Simulation summary

SevenNet-0 (machine-learned potential) run on tetragonal TiNbCN [I4₁md, No. 109] finished: volume = 11 Å³/atom
r2SCAN run on orthorhombic Y₃In₂N₅ [Immm, No. 71] finished: volume = 14 Å³/atom
EAM (force field) run on FeCo6NiPd [Cm] finished: volume = 12 Å³/atom
r2SCAN run on Ir3WO8 [Immm] finished: volume = 11 Å³/atom
r2SCAN run on cubic ScFeIrRh [F-43m, No. 216] finished: volume = 15 Å³/atom
PET-OMat-S (machine-learned potential) run on AuSbTe [C2/m] finished: volume = 29 Å³/atom
r²SCAN+D3(BJ) run on monoclinic Ni₂TeSe₃ [C2/m, No. 12] finished: volume = 19 Å³/atom
GFN1-xTB (tight binding) run on monoclinic InGa₃Al₈As₁₂ [Cm, No. 8] finished: volume = 22 Å³/atom
r²SCAN+D3(BJ) run on orthorhombic Nb₆Se₃S [Amm2, No. 38] finished: volume = 19 Å³/atom
PBEsol run on hexagonal CsS [P-62m, No. 189] finished: volume = 38 Å³/atom [expt.: CsS (Immm): volume 43.97 Å³/atom (diffraction)]
r2SCAN run on rhombohedral MnCo₄Te₆ [R-3, No. 148] (remark: not the ground state; doubtful) finished: volume = 21 Å³/atom
PET-MAD-S 1.6 (machine-learned potential) run on orthorhombic Na₃Ba₂SrAsSb₂ [Amm2, No. 38] finished: volume = 33 Å³/atom
PBEsol run on monoclinic FeBi₂F₈ [C2/m, No. 12] finished: volume = 14 Å³/atom
rVV10 run on rhombohedral LaHCl₂ [R3m, No. 160] finished: volume = 23 Å³/atom
PET-OMat-S (machine-learned potential) run on cubic La₂InGa [Fm-3m, No. 225] finished: volume = 29 Å³/atom
r2SCAN run on Zr2IrP [P21/m] finished: volume = 18 Å³/atom
PET-OMat-S (machine-learned potential) run on monoclinic Pt₂Pd₂Ni₅ [C2/m, No. 12] finished: volume = 13 Å³/atom
PET-OMat-S (machine-learned potential) run on triclinic Ru₆Co₈CuAg [P1, No. 1] finished: volume = 13 Å³/atom
r2SCAN run on Na2ThF6 [P-31m] finished: volume = 15 Å³/atom
r2SCAN run on SrZn2Al5 [Immm] finished: volume = 19 Å³/atom
PET-OMat-S (machine-learned potential) run on cubic Fe₄Co₈InGa₃ [Pm-3m, No. 221] finished: volume = 12 Å³/atom
r²SCAN+rVV10 run on tetragonal Ga₂SiSe [I-42d, No. 122] finished: volume = 23 Å³/atom
SCAN+rVV10 run on orthorhombic Sr₂CaMgCl₈ [Immm, No. 71] finished: volume = 29 Å³/atom
LDA run on TiN finished: volume = 9 Å³/atom [expt.: volume 9.51 Å³/atom (diffraction)]